PBEsol run on Co2NCl (space group P3m1, trigonal) finished: density of states within about 0.2 eV of the Fermi level = 0.979 states/eV per atom, mean Fermi velocity = 1.458 10⁵ m/s, spin polarisation near the Fermi level = -37.64 %, largest spin moment on one atom = 1.601 μB
revPBE run on Al4In7GaN12 (space group P3m1, trigonal) finished: calculated smallest direct gap = 0.533 eV
PBEsol run on face-centered cubic magnesium finished: density of states within about 0.2 eV of the Fermi level = 0.471 states/eV per atom, shear modulus (Hill average) = 15.35 GPa, Young's modulus (Hill average) = 40.41 GPa, Poisson's ratio (Hill average) = 0.317, longitudinal speed of sound in a polycrystal = 5.672 km/s, transverse speed of sound in a polycrystal = 2.938 km/s; vs experiment: Mg (P63/mmc): Poisson's ratio 0.29 (>99% pure), longitudinal speed of sound 5770 m/s (mean value), transverse speed of sound 3.05 km/s (drawn, annealed); Mg (hcp, P63/mmc): shear modulus 16.5 GPa, Young's modulus 44 GPa (293 K)
WC run on BaFeO3 (space group Pm-3m, cubic), under +2.25% shear between [001] and [110] finished: net moment = 0.70 μB/atom; vs experiment: unstrained BaFeO3 (cubic perovskite, Pm-3m): saturation moment per atom 0.7 μB (powder, in a saturating field, magnetisation)